Computed values

Crystal  Symmetry  measured  Theory  Curie Weiss temperature [K]
trigonal TlGeRuO₆  P312, #149  -  r2SCAN  -321
monoclinic KCoScCl₆  C2, #5  -  r²SCAN+U+rVV10  -1.3
CaV2O4  Fddd  CaV2O4 (Pnma): Curie-Weiss temperature = -418 K (from the magnetic susceptibility, on a single crystal)  r²SCAN+U  8.9
hexagonal LaPt₂  P6/mmm, #191  -  r2SCAN  91